How well do first-principles methods describe Cu3(PO4)2 (P-1)?

Formation energy. In the lab it is -2231.4 kJ/mol, or -1.779 eV/atom (formation enthalpy, 298 K). Calculations give -1.772 eV/atom with r2SCAN+U, -1.668 eV/atom with DFT (r2SCAN) and -1.707 eV/atom with r2SCAN+rVV10.

Volume. Measurements give 10.82 Å³/atom (diffraction). Calculations give 10.71 Å³/atom with r2SCAN+rVV10, 10.84 Å³/atom with r2SCAN+U and 10.95 Å³/atom with DFT (r2SCAN).

Static dielectric constant. Measurements give 7.33 (polycrystal, microwave measurement at 10.18 GHz). Calculations give 7.54 with r2SCAN and HSE06.